Simulation summary

## Li$_{4}$SeS$_{2}$ (Cm)
r2SCAN meta-GGA results
calculated min. direct gap: 2.21 eV

## Hf2TiO6 (Pca21), no spin
HSE06 hybrid DFT results
cell volume per atom: 11 Å3/atom

## NiGd$_{2}$Si$_{2}$ (C2/m)
DFT (PBE) results
density: 7.33 g/cm^3
decomposition energy (negative if stable): -6 meV/atom
cohesive energy E$_{c}$: 5.05 eV per atom
density of states at the Fermi level: 0.59 per eV per atom

## Ti$_{2}$Mn$_{3}$Sr$_{2}$O$_{10}$ (Imm2)
r2SCAN meta-GGA results
formation energy from the elements: -2.8 eV per atom

## Nb2Pb15Se3 (P-6m2)
r2SCAN meta-GGA results
formation energy from the elements: -0.2 eV per atom

## ZnSrSi$_{2}$O$_{6}$ (I4/m)
DFT (PBE) results
magnetic moment per atom: 0.0 μB/atom

## FeRuF6 (R-3)
r²SCAN+rVV10 results
magnetic moment per atom: 0.0 μB/atom

## PdCu6Zn (P4/mmm)
r2SCAN meta-GGA results
bulk elastic modulus: 161 GPa

## Ni$_{2}$B$_{6}$O$_{11}$ (P3$_{1}$21)
r²SCAN+U results
modulus of rigidity (G): 149.8 GPa
Young's modulus E: 367 GPa

## NiFeW$_{4}$B$_{4}$ (P4/mnc)
r2SCAN meta-GGA results
density: 14.25 g/cm^3
cohesive energy E$_{c}$: 6.96 eV per atom
density of states at the Fermi level: 0.385 per eV per atom

## Ta$_{2}$U$_{2}$Bi$_{2}$O$_{13}$ (P1)
r2SCAN meta-GGA results
remark: the magnetic order is undecided
maximum atomic magnetic moment μ$_{max}$: 0.85 μB
volume magnetization μ$_{0M}$: 0.10 T
E(lowest non-FM order) − E(FM): 0.0 meV per magnetic atom

## Al$_{5}$Mo$_{2}$Ti$_{7}$ (R$\bar{3}$m)
DFT (PBE) results
bulk elastic modulus: 133 GPa

## NiCoW$_{2}$Si$_{2}$ (Amm2)
r2SCAN meta-GGA results
cell volume per atom: 12 Å3/atom

## manganese(II) oxide (P3)
r²SCAN+U results
density: 4.44 g/cm^3
decomposition energy (negative if stable): 57 meV/atom
lab value: MnO (manganosite, Fm-3m): density 5.46 g/cm³

## LiTaCo2H6 (P4/mmm)
r2SCAN meta-GGA results
magnetic moment per atom: 0.0 μB/atom

## CaCl2 (Fm-3m)
r²SCAN+rVV10 results
cell volume per atom: 25 Å3/atom
lab value: CaCl2 (Pnnm): volume 28.09 Å³/atom (diffraction)